Simulation summary

## CuGaSn2O6 (space group R3)
SevenNet-0 (machine-learned potential) results
remark: without LO-TO splitting
highest zone-center phonon: 604 cm-1

## Ge2Sn9C (space group P3m1)
LAK results
density of states within about 0.4 eV of the Fermi level: 0.233 states/eV per atom

## In2PCl (space group R-3m)
GGA-PBEsol results
density of states within about 0.2 eV of the Fermi level: 0.382 states/eV per atom
mean Fermi velocity: 5.744 10⁵ m/s

## Rb2AgSbI6 (space group P4/mmm)
GGA-PBEsol results
formation energy: -0.93 eV/atom

## Co4InAl (space group P-6m2)
LDA results
density of states within about 0.2 eV of the Fermi level: 1.710 states/eV per atom
spin polarisation near the Fermi level: -59.42 %
largest spin moment on one atom: 1.135 μB

## In2PAs (space group P-4m2), -1% (100) biaxial strain
GW (G0W0 from PBE) results
calculated band gap: 0.76 eV

## Bi3Sb5 (space group R3m)
LDA results
volume: 31.4 Å³/atom

## InBPSb (space group R3m)
GGA-PBEsol results
remark: without LO-TO splitting
highest zone-center phonon: 681 cm-1

## Ce3ZrO8 (space group P4/mmm)
r²SCAN results
formation energy: -3.68 eV/atom

## antiperovskite La3PbC
SCAN results
density of states within about 0.2 eV of the Fermi level: 0.474 states/eV per atom
shear modulus (Hill average): 43.51 GPa
Young's modulus (Hill average): 106.4 GPa
elastic constant C11: 134.2 GPa
elastic constant C12: 28.93 GPa
elastic constant C44: 38.29 GPa

## GaAlAsSb (space group R3m)
PET-OMat-S+D3(BJ) (machine-learned potential) results
lowest optical phonon at the zone centre (negative if imaginary): 51.22 cm⁻¹

## Ca3VO4 (space group Pm-3m)
GGA-PBEsol results
hole mass (harmonic mean over directions): 3.334 m_e
shear modulus (Hill average): 88.48 GPa
Young's modulus (Hill average): 216.5 GPa
highest zone-centre vibration of the computed cell: 503.2 cm⁻¹
largest spin moment on one atom: 2.174 μB
Poisson's ratio (Hill average): 0.223

## NbWTe4, 2D sheet, under an in-plane biaxial strain of -1.5%
PET-OMAD-S (machine-learned potential) results
lowest optical phonon at the zone centre (negative if imaginary): 67.73 cm⁻¹

## GeSc2TiO6 (space group R3), +2% biaxial strain in the (0001) plane
GGA-PBEsol results
calculated band gap: 1.69 eV

## HgZnBiI (space group P3m1)
GGA-PBE results
volume: 37.6 Å³/atom

## Y3TaO7 (space group C2221), -2% strain applied along the [010] axis
GGA-PBEsol results
electron effective mass: 1.14 m_e

## molybdenum diselenide, 2D sheet, under an in-plane biaxial strain of -1%
revPBE results
remark: without LO-TO splitting
highest zone-center phonon: 335 cm-1

## Sn5Si3 (space group P3m1)
r²SCAN results
volume: 29.2 Å³/atom

## CuPt-ordered Ga2PAs (space group R3m)
BLYP results
volume: 23.9 Å³/atom

## chalcopyrite AgGaSe2 (space group I-42d), +4.5% biaxial strain in the (001) plane
GGA-PBEsol results
volume: 24.9 Å³/atom
measured: unstrained AgGaSe2 (I-42d): volume 24.26 Å³/atom (diffraction)

## AgIn2 (space group C2/m)
GGA-PBEsol results
volume: 21.6 Å³/atom
measured: AgIn2 (I4/mcm): volume 22.17 Å³/atom (diffraction)

## FeCr2S4 (space group Fd-3m), at 5 GPa
vdW-DF-cx results
density of states within about 0.4 eV of the Fermi level: 0.504 states/eV per atom
spin polarisation near the Fermi level: 79.93 %
largest spin moment on one atom: 2.869 μB
measured: FeCr2S4 (Fd-3m) at ambient pressure: ordered moment 4.2 μB (powder, for Fe, neutron diffraction)

## θ-alumina, +1.5% strain applied along the [010] axis
GGA-PBE results
lattice constant a: 11.85 Å
lattice constant b: 2.985 Å
lattice constant c: 5.674 Å
density: 3.480 g/cm³
mean distance to the nearest neighbour: 1.804 Å
shortest distance from Al to its first shell of neighbours: 1.772 Å
measured: Al2O3 (C2/m): a = 11.795, b = 2.91, c = 5.621 Å (powder, diffraction structure refinement, on the paper's own axes); unstrained Al2O3 (θ, C2/m): density 3.69 g/cm³

## HfZrSi2O8 (space group I-4m2), +3% (001) biaxial strain
MACE-MPA-0 (machine-learned potential) results
energy relative to the unstrained cell: 19.03 meV/atom
mean in-plane stress, positive in tension: 8.377 GPa